DFT results

- InGaSb2 (space group Cm): MACE-MPA-0 (machine-learned potential) volume 33 Å³ per atom
- CdZnO2 (space group P3m1), -0.75% biaxial strain in the (0001) plane: revPBE volume 15 Å³ per atom
- Ge3Si7 (space group R3m), at 6 GPa: r²SCAN+rVV10 computed smallest direct gap 1.355 eV
- nickelous oxide (space group R3̄m): HSE06 computed band gap 4.7 eV; vs lab value: band gap 4.0 eV (powder, O K-edge x-ray emission and absorption)
- NbVW₂ (space group Cm): SevenNet-l3i5 (machine-learned potential) bulk modulus 248 GPa
- AgCo (space group P6̄m2), under uniaxial strain of -3% in the [112̄0] direction: PW91 computed band gap 0.0 eV
- HfO₆Pb₂Zr (space group P4/mmm): PBE volume 14 Å³ per atom
- GeO₆Si₂ (space group C222): mBJ electron effective mass 0.63 electron masses
- silver sulfobromide (space group R3): optB88-vdW (remark: doubtful: it includes the strain energy of another functional's geometry) formation energy -0.3 eV per atom
- CuAu-I ordered InGaAs2 (space group P-4m2): PBEsol (remark: doubtful) elastic constant C13 46.80 GPa, elastic constant C33 92.81 GPa, elastic constant C44 41.78 GPa
- FeMn₂Ni (space group P2/m), (001)-plane biaxial strain: -0.8%: PBE (remark: doubtful) density of states within about 0.2 eV of the Fermi level 1.008 states/eV per atom, mean Fermi velocity 2.702 10⁵ m/s, spin polarisation near the Fermi level 21.90 %, largest spin moment on one atom 2.081 μB, energy relative to the unstrained cell 1.893 meV/atom, mean in-plane stress, positive in tension -3.313 GPa
- CK₂SSn₂ (space group P3m1): PET-MAD-S 1.6 (machine-learned potential) (remark: without LO-TO splitting) highest zone-center phonon 472 cm⁻¹
- A15 Nb3Ge (space group Pm-3n): PBEsol density of states within about 0.2 eV of the Fermi level 1.363 states/eV per atom
- SnLaSbTe4, sheet: PBEsol (remark: doubtful) ionization energy 6.0 eV
- ordered Ge₀.₅Si₀.₅O₂ (space group Cmmm), (100)-plane biaxial strain: -1%: PBEsol static dielectric constant 12
- Ba3HfSn2O9 (space group P4/mmm): SevenNet-0+D3(BJ) (machine-learned potential) lowest optical phonon at the zone centre (negative if imaginary) 71.67 cm⁻¹
- Ge₂Ru₆Si (space group P6̄), (0001)-plane biaxial strain: +0.5%: PW91 density of states within about 0.2 eV of the Fermi level 0.841 states/eV per atom, energy relative to the unstrained cell 0.663 meV/atom, mean in-plane stress, positive in tension 1.790 GPa
- C₃Nb₂Ta (space group Immm): r2SCAN density of states within about 0.2 eV of the Fermi level 0.319 states/eV per atom
- NaCl-type rubidium bromide, P = 2 GPa: LDA computed smallest direct gap 4.098 eV; vs lab value: RbBr (rocksalt, Fm-3m) at ambient pressure: band gap 7.4 eV
- plumbous chloride, two-dimensional structure: HSE06@PBE computed band gap 4.0 eV
- ordered Ga₀.₅In₀.₅N (space group Cm): PBE (remark: doubtful: it includes the strain energy of another functional's geometry) formation energy 0.2 eV per atom
- O₆PbSnSr₂ (space group P4/mmm), P = 4 GPa: SevenNet-l3i5 (machine-learned potential) volume 14 Å³ per atom
- magnesium manganese(III) oxide (space group Fddd): PBE volume 11 Å³ per atom; vs lab value: MgMn2O4 (I41/amd): volume 10.88 Å³/atom (diffraction)
- SSe₂Sn₂Te (space group P3m1): LDA density of states within about 0.2 eV of the Fermi level 0.238 states/eV per atom